First-principles data

| Compound | Space group | System | Method | Remark | Result | measured |
|---|---|---|---|---|---|---|
| In2AlAs2Sb(11-20) surface | #156 | 4.3 Å film | r2SCAN | - | mean NN distance 2.545 angstrom; separation of the film's two opposite outermost atomic planes 3.179 angstrom; shortest nearest-neighbor distance 2.393 angstrom | - |
| TiOsP | P31m | neutral Os vacancy, 27-atom cell, from the pure elements | PBEsol | - | E_form 0.80 eV | - |
| alpha-MoTe2 | - | ultrathin sheet, 3 layers | LDA | - | ionization energy 4.97 eV | MoTe2 (P63/mmc): ionisation energy = 4.9 eV ((0001) face, photoemission) |
| rhombohedral Sb2Se3 | R-3m | sheet, 1 layer | r²SCAN+rVV10 | - | calculated smallest valence-to-conduction band gap at the same k-point 1.028 eV | bulk Sb2Se3 (phase not stated): smallest direct gap = 1.17 eV (polycrystal, stoichiometric) |
| PtNiGe2 | #31 | - | r2SCAN | - | cell volume per atom 15.0 Å3/atom | - |
| 1T-TiSe2 | P-3m1 | sheet, 3 layers | LDA | - | workfunction 5.52 eV | - |
| Ni2GeSi | #25 | - | PBEsol | - | DOS near EF (about ±0.2 eV) 0.310 states/eV per atom; ⟨vF⟩ 5.784 10⁵ m/s | - |
| Ga4Al4P7As | #156 | Ge_P defect (site 3 of 7), 14.3% Ge | PBE0 | - | calculated HOMO-LUMO energy gap ΔEHL 0.000 eV | - |
| Ta2O5 | Pmmn | - | PBE0@PBE | - | calculated smallest valence-to-conduction band gap at the same k-point 5.359 eV | Ta2O5 (Amm2): band gap = 4.0 eV (powder, diffuse reflectance) |
| Na2ZnGeO4 | #12 | - | PBE | - | formation energy from the elements -1.59 eV atom⁻¹ | - |
| MoSn3S8 | #166 | Sb_S defect (next to 3 Sn), 1 in 16 | LDA | doubtful: it includes the strain energy of another functional's geometry | energy of substitution 0.20 eV | - |
| CoPd | P4/mmm | - | PW91 | - | DOS near EF (about ±0.4 eV) 1.213 states/eV per atom; spin polarisation in the vicinity of the Fermi level -76.55 %; largest local magnetic moment (spin contribution) 1.960 μ_B | CoPd (phase not stated): ordered moment = 2 μB (for Co, neutron diffraction) |
| ScInGaN3 | #156 | - | RPBE | doubtful: it includes the strain energy of another functional's geometry | formation energy from the elements -0.30 eV atom⁻¹ | - |
| TaNb2AsP2 | #8 | - | r2SCAN | - | DOS near EF (about ±0.4 eV) 0.202 states/eV per atom | - |
| LiNbO2 | P63/mmc | Cl substituting for O, 1 in 16 | HSE03 | - | calculated largest gap near EF 1.582 eV; calculated HOMO-LUMO energy gap ΔEHL 0.000 eV; net μ_spin per cell 1 μ_B; largest local magnetic moment (spin contribution) 0.206 μ_B | - |
| HgTe | - | thin film exposing the (110) face, about 12 Å thick | SCAN | - | ionization energy 4.88 eV | - |